DFT results

According to HSE, Co1 Cs1 O4 Rb2 (space group I-4m2, #119) (remark: doubtful: two programs disagree under PBEsol) has a largest on-site spin moment of 2.112 Bohr magnetons.

According to HSE, In1 O4 Os1 (space group P2$_1$/c, #14) (remark: doubtful: the run may have ended in a false, metastable or unconverged electronic or spin state) has a largest on-site spin moment of 0.764 Bohr magnetons.

At the PBE+U level, Cr3 Na4 Ni1 O8 (space group P2/m, #10) shows a largest on-site spin moment of 2.960 Bohr magnetons.

According to r²SCAN, Cd1 Mn1 Se2 (space group Cm, #8) has a largest on-site spin moment of 4.386 Bohr magnetons.

At the r²SCAN level, Fe2 O5 Tl6 (space group Cm, #8) (lattice parameters set to K$_6$Fe$_2$O$_5$ values) shows a largest on-site spin moment of 3.443 Bohr magnetons.

According to GGA-PBEsol, Br2 Fe1 H4 O2 (space group C2/m, #12) (all spins aligned parallel) has a largest on-site spin moment of 3.502 Bohr magnetons.

According to HSE, Rb3NiO2 (space group P42/mnm) (spins ferromagnetic) has a largest on-site spin moment of 0.945 Bohr magnetons.

According to TASK, Br1 Gd1 S1 (space group P4/nmm, #129) has a largest on-site spin moment of 6.775 Bohr magnetons.

According to DFT-LDA, copper niobate (CuNb$_2$O$_6$) (space group C2/m, #12) (remark: not the ground state) has a largest on-site spin moment of 0.587 Bohr magnetons.

At the HSE level, Ba3NiNb2O9 (space group P-3m1) (-2.25% uniaxial strain along [11-20], other dimensions held) shows a largest on-site spin moment of 1.737 Bohr magnetons. In the lab, unstrained Ba3NiNb2O9 (P-3m1) shows an ordered moment of 1.81 μB (for Ni, 2 K, neutron powder diffraction).

According to HSEsol, GdAgS2 (space group I41md) has a largest on-site spin moment of 6.964 Bohr magnetons.

According to HISS, Cs2 Fe1 Se2 (space group Ibam, #72) has a largest on-site spin moment of 3.674 Bohr magnetons.

According to WC, LiY2RuO6 (space group C2/m) has a largest on-site spin moment of 1.873 Bohr magnetons.

According to r²SCAN, Ag2 Fe1 S4 Sn1 (space group Fmm2, #42) (under biaxial strain of +2% in the (001) plane, other dimensions fixed) has a largest on-site spin moment of 3.344 Bohr magnetons.

According to TASK, manganese telluride (MnTe) (space group P4$_2$/mnm, #136) (lattice parameters set to ZnTe values) has a largest on-site spin moment of 4.517 Bohr magnetons. Measurements on MnTe (P63/mmc) find an ordered moment of 4.62 μB (for Mn, at 2 K, by neutron diffraction, on a single crystal).

At the DFT-LDA level, F12 Mn1 Sn1 Tl4 (space group R-3m, #166) (pressure: 4 GPa) shows a largest on-site spin moment of 2.795 Bohr magnetons.

According to r²SCAN, uranium nitride chloride (UNCl) (space group P4/nmm, #129) (+2% strain applied along the [001] axis) has a largest on-site spin moment of 1.979 Bohr magnetons.

At the r2SCAN+rVV10 level, C$_{20}$H$_{14}$MnS$_{10}$ (space group P-1, #2) shows a largest on-site spin moment of 3.639 Bohr magnetons.

At the GGA-PBEsol level, Er1 Si1 Ti1 (space group P4/nmm, #129) shows a largest on-site spin moment of 2.571 Bohr magnetons. Experiment gives Er1 Si1 Ti1 (P4/nmm) an ordered moment of 8.4 μB (for Er, give or take 0.5, at 2 K, by neutron diffraction, on a powder).

According to SCAN, wolframite-type manganese molybdate has a largest on-site spin moment of 4.395 Bohr magnetons.

According to HSE, Ba4TiRuO8 (space group Cmmm) (-1% uniaxial strain along [010]) has a largest on-site spin moment of 1.475 Bohr magnetons.

According to GGA-PBEsol, a 2D sheet of chromium(III) oxychloride (CrOCl) (uniaxial strain ε$_{yy}$ = -0.5%, y in-plane and ⊥ shortest lattice vector) has a largest on-site spin moment of 2.381 Bohr magnetons, a strain energy of 0.320 meV/atom and an in-plane uniaxial stress (+ tensile, − compressive) of -0.937 N/m.

According to r2SCAN-L, Cl12 Re1 Te2 (space group P-1, #2) has a largest on-site spin moment of 2.216 Bohr magnetons.

According to HSE, Ca1 O6 Ru1 Sb2 (space group R3, #146) (-4.5% strain applied along the [0001] axis) has a largest on-site spin moment of 1.544 Bohr magnetons.